Task: estimate the r2SCAN result for CaFe2O4-type monocalcium gallate.
Answer: crystallographic density D_x 5.63 g/cc, decomposition energy ΔE_d (compound minus competing phases) 8 meV/atom and atomization energy per atom 5.18 eV per atom

Q: What does r2SCAN, with faces that a learned potential relaxed and DFT didn't give for trigonal Zr2CH [P3m1] (face: (0 0 1))?
A: The nanoparticle formation energy ΔE_f at a size of 5 nm, using slab models relaxed only with a machine-learned interatomic potential is -0.600 eV per atom.

Task: estimate the r2SCAN result for K2Zn2BeO4 [P-1].
Answer: decomposition energy ΔE_d (compound minus competing phases) 24 meV/atom

Task: estimate the r2SCAN+rVV10 result for Cu3Au-type PbPt3.
Answer: average volume per atom 17 Å3/atom
When PbPt3 (Pm-3m) is measured, the volume is 16.71 Å³/atom (diffraction).

Q: What does r2SCAN give for half-Heusler SnIrNb?
A: The enthalpy of formation is -0.7 eV per atom.

Task: estimate the r2SCAN result for 10^16.75 cm⁻³ P-doped ZnTe from growth at 700 °C and anion share 0.2 (remark: an upper limit).
Answer: log10 of the compensating charge density in e/cm³ 12

Q: What does HSE06 give for monoclinic VBiPbO5 [C2/m]?
A: The calculated band-gap energy is 3.4 eV.

Q: What does HSE06 give for rhombohedral Ca4BaTe5 [R-3m]?
A: The calculated band-gap energy is 2.1 eV.

Task: estimate the r2SCAN result for orthorhombic Pd4NaRbP4 [Amm2].
Answer: enthalpy of formation -0.5 eV per atom

Q: What does PBE give for H in Mo–1000 ppm Sc at 150 °C?
A: The migration barrier is 0.119 eV and the trap-site binding energy is 0.265 eV.

Task: estimate the PBE result for the (10-10) surface of ScRe2 [P63/mmc].
Answer: γ_surf 2.5 J/m^2

Q: What does r2SCAN+rVV10 give for the (100) surface of CoRhO2(OH)2 [C2/m] (no spin)?
A: The γ_surf is 0.8 J/m^2.

Task: estimate the RPBE result for orthorhombic NiTbC2 (100) [Amm2].
Answer: non-dissociative N2 adsorption energy with the RPBE functional -1.25 eV

Q: What does r2SCAN give for the (101) surface of Ac3PtGe2 [Pnma]?
A: The γ_surf is 0.6 J/m^2.

Task: estimate the r2SCAN result for 10^20.28 cm⁻³ Al-doped 4H-SiC from growth at 2200 °C and anion share 1.
Answer: log₁₀ of the hole density in cm⁻³ 20.01, acceptor level E_A 0.160 eV, log₁₀ solid solubility (cm⁻³) 20.65 and supersaturation (μ − μ_sat) -0.385 eV

Task: estimate the r2SCAN result for rhombohedral Pd2Lu2Sm [R-3].
Answer: crystallographic density D_x 10.07 g/cc and electronic DOS g(E_F) 0.969 per eV per atom

Task: estimate the r2SCAN+rVV10 result for cubic PtCa [Pm-3m] (spin-paired calculation).
Answer: crystallographic density D_x 9.56 g/cc, atomization energy per atom 5.05 eV per atom and electronic DOS g(E_F) 0.243 per eV per atom

Task: estimate the r2SCAN+rVV10 result for cubic AcTe (211) [Pm-3m].
Answer: γ_surf 0.8 J/m^2

Q: What does r2SCAN give for orthorhombic Al2SrB2O7 [Cmcm]?
A: The crystallographic density D_x is 3.40 g/cc, the decomposition energy ΔE_d (compound minus competing phases) is 21 meV/atom and the atomization energy per atom is 6.50 eV per atom.

Q: What does HSE06+D3 give for tetragonal AlGaCdTe4 [I-4]?
A: The average volume per atom is 30 Å3/atom.

Task: estimate the r2SCAN result for benitoite-type BaSi4O9.
Answer: total magnetic moment per atom 0.0 μ_B/atom

Q: What does HSE06 give for the +0.8%-strained C-polar 3C-SiC(111) surface with an equimolar mixed termination of CN, H and SiH3?
A: The electron affinity (EA) is 5.68 eV.

Task: estimate the PBEsol result for MgO: MgO with 1 B, 1 O and 2 H added, and 2 Mg removed, in charge state −1, structure 8e69ce.
Answer: energy relative to the initial configuration -0.38 eV

Q: What does r2SCAN give for monoclinic AuPdLa2 [P21/m]?
A: The average volume per atom is 27 Å3/atom.

Task: estimate the r2SCAN result for hexagonal Zr7Y3Si6 [P-62m].
Answer: crystallographic density D_x 5.40 g/cc, decomposition energy ΔE_d (compound minus competing phases) 62 meV/atom, atomization energy per atom 5.81 eV per atom and electronic DOS g(E_F) 0.64 per eV per atom

Task: estimate the r2SCAN result for Ra2ScInO5 [Ima2].
Answer: average volume per atom 17 Å3/atom

Q: What does RPBE give for monoclinic Zr3YN5 [Cm] (compare: mixture)?
A: The V_RPBE is 14.26 Å3/atom and the ΔE_f (RPBE) is -1.417 eV per atom.

Task: estimate the r2SCAN result for 10^19 cm⁻³ Na-doped SnSe from growth at 450 °C and anion share 1.
Answer: log₁₀ of the hole density in cm⁻³ 19.89, acceptor level E_A 0.00104 eV, log10 of the compensating charge density in e/cm³ 13.17 and supersaturation (μ − μ_sat) -0.281 eV

Q: What does HSE06 give for monoclinic GaMg3P3 [P21/c]?
A: The calculated minimum direct band gap is 2.53 eV.

Task: estimate the PBE result for orthorhombic AgCaSb [Pnma].
Answer: crystallographic density D_x 5.89 g/cc, decomposition energy ΔE_d (compound minus competing phases) 8 meV/atom, atomization energy per atom 3.08 eV per atom and electronic DOS g(E_F) 0.02 per eV per atom

Q: What does r2SCAN+rVV10 give for Tl2TeCl6 [Fm-3m]?
A: The hole effective mass in the heaviest direction is 2.85 m0, the vertical energy spacing from the valence band edge to the next band below is 1.08 eV, the minimum CB to CB+1 separation ΔE_min around the CBM is 0.97 eV and the minimum energy spacing between the highest and second-highest valence bands near the band edge is 0.99 eV.

Task: estimate the r2SCAN result for cubic caesium aluminate [Fd-3m].
Answer: total magnetic moment per atom 0.0 μ_B/atom